1. delafossite CuGaO2 (space group R-3m): DD-r²SCANH with spin-orbit coupling computed Eg 2.86 eV; vs observed: band gap = 2.55 eV (powder, optical absorption)
2. monoclinic Ag2CdSiSeS3 (space group No. 7): HSE06 computed Eg 2.40 eV
3. cubic NaSrSnNbO6 (space group No. 216): HSEsol computed Eg 5.14 eV
4. Ge4TeS3 (space group P-1): DD-r²SCANH with spin-orbit coupling computed Eg 1.38 eV
5. trigonal Tb2CF2 (space group No. 164): HSE06 (remark: 4f levels left out) computed Eg 1.83 eV
6. La2ReO5 (space group I4/m): DD-r²SCANH with spin-orbit coupling computed Eg 2.60 eV
7. Cs2SnBr6 (space group Fm-3m): HSE06 computed Eg 2.71 eV
8. RbPO3 (space group Pnma): HSE06 computed Eg 6.58 eV
9. tetragonal NaZn2GaTe4 (space group No. 121): r²SCAN+rVV10 computed Eg 1.52 eV
10. orthorhombic NaBaLaWO6 (space group No. 48): HSE06 computed Eg 4.11 eV
11. monoclinic Gd2Ni2O5 (space group No. 9): r²SCAN+U computed Eg 2.43 eV
12. tetragonal Ag3InGa2Se6 (space group No. 82): DD-r²SCANH with spin-orbit coupling computed Eg 1.37 eV
13. monoclinic Ag2Zn3 (space group No. 12): r²SCAN+rVV10 computed Eg 0.00 eV
14. orthorhombic YMoO3 (space group No. 62): HSE06 computed Eg 2.67 eV
15. orthorhombic SiTe (space group No. 36): HSE06 computed Eg 0.97 eV; vs observed: SiTe (amorphous): optical gap = 1.24 eV (mobility edge to mobility edge transition, pump-probe reflectivity)
16. hexagonal LiBC (space group No. 194): TASK computed Eg 1.24 eV
17. monoclinic BiGaS3 (space group No. 11): HSE06 computed Eg 2.13 eV
18. In2HfS3 (space group P21/m): HSE06 computed Eg 0.41 eV
19. rhombohedral Rb3Au3As2 (space group No. 166): QSGW computed Eg 2.47 eV
20. Ga5As3Te3 (space group Pmm2): r²SCAN+rVV10 computed Eg 0.00 eV
21. ZnMoO4 (space group P2/c): HSE06 computed Eg 3.56 eV; vs observed: band gap = 3.22 eV (wolframite)
22. rhombohedral Sb4Te3S3 (space group No. 160): HSE06+D3 (remark: without spin-orbit coupling) computed Eg 0.33 eV
23. CuAu-ordered InGaP2 (space group P-4m2): r²SCAN+rVV10 computed Eg 1.39 eV; vs observed: Ga0.5In0.5P (alloy, F-43m): band gap = 1.85 eV (direct)
24. monoclinic SbAs3Te6 (space group No. 8): r²SCAN+D4 computed Eg 0.49 eV